PET-MAD-S 1.6 (machine-learned potential) gives ordered In₀.₂₅Ga₀.₂₅Al₀.₅P₀.₅Sb₀.₅ [P2] a volume of 25.9 Å^3/atom.
Experiment gives TlPF6 (Pa-3) a volume of 15.64 Å³/atom (diffraction). optB88-vdW gives TlPF₆ [R3̄m] a volume of 14.9 Å^3/atom.
PET-OMat-S (machine-learned potential) predicts that GaAuCa₂ [Fm3̄m] has a volume of 24.3 Å^3/atom.
MACE-MPA-0 (machine-learned potential) gives SrYAgSe3 [Cmcm] a volume of 26.0 Å^3/atom.
OFR2 predicts that YGe2 [I4/mmm] has a volume of 22.4 Å^3/atom.
As measured, SnAuMg (F-43m) has a volume of 21.95 Å³/atom (diffraction). HISS predicts that half-Heusler SnAuMg has a volume of 22.2 Å^3/atom.
MACE-MPA-0+D3(BJ) (machine-learned potential) predicts that PInO₃ [Cmc2₁] has a volume of 13.8 Å^3/atom.
PET-MAD-S 1.6 (machine-learned potential) predicts that ordered Cs₀.₇₅K₀.₂₅I [Cmmm] has a volume of 54.9 Å^3/atom.
r2SCAN+D3(BJ) gives PtSSe [C2/m] (+2.4% biaxial strain in the (100) plane) a volume of 21.8 Å^3/atom.
rVV10 gives Pd₃TeSe₅ [R3] a volume of 21.9 Å^3/atom.
PBEsol+D3(BJ)+U predicts that ordered Mg₀.₂Hg₀.₄Zn₀.₄Te [Imm2] has a volume of 30.3 Å^3/atom.
AM05 gives MgAl2GeN4 [I-4] a volume of 11.2 Å^3/atom.
r2SCAN predicts that Rb2HgGeSe4 [I-4] has a volume of 32.5 Å^3/atom.
HSE06 predicts that Pd₅NiHf₃Mg₃ [Cmm2] (at a pressure of 4 GPa) has a volume of 16.6 Å^3/atom.
In the lab, unstrained VLuO4 (I41/amd) shows a volume of 12.80 Å³/atom (298 K, diffraction). r2SCAN-L predicts that scheelite VLuO₄ ((110)-plane biaxial strain: -1.2%) has a volume of 11.3 Å^3/atom.
PET-MAD-S 1.6 (machine-learned potential) gives Ga₃TlSr₂P₄ [Cm] a volume of 23.7 Å^3/atom.
rVV10 gives ordered Zr₁.₅Ti₁.₅Te₂ [Amm2] (under uniaxial strain of -1% in the [100] direction) a volume of 24.4 Å^3/atom.
Experimentally, IrTa (Pmma) has a volume of 15.47 Å³/atom (diffraction). HSE12s gives L10 IrTa a volume of 15.6 Å^3/atom.
HSE06 gives CoW₂ [Cmmm] a volume of 13.9 Å^3/atom.
OFR2 gives ordered In₀.₅Al₀.₅N [P3m1] a volume of 13.0 Å^3/atom.
When unstrained InN (P63mc) is measured, the volume is 15.39 Å³/atom (diffraction). PET-MAD-S 1.6 (machine-learned potential) gives InN [F4̄3m] (under uniaxial strain of +1% in the [110] direction) a volume of 15.6 Å^3/atom.
PBEsol gives ordered Sc₀.₅Al₀.₅N [R3̄m] (under uniaxial strain of -2.4% in the [112̄0] direction) a volume of 9.6 Å^3/atom.
Experimentally, unstrained NbN (P63/mmc) has a volume of 10.55 Å³/atom (diffraction). r2SCAN gives δ′-NbN (under uniaxial strain of +0.75% in the [11̄00] direction) a volume of 10.7 Å^3/atom.
SevenNet-l3i5 (machine-learned potential) predicts that AlPdSb [F4̄3m] has a volume of 20.0 Å^3/atom.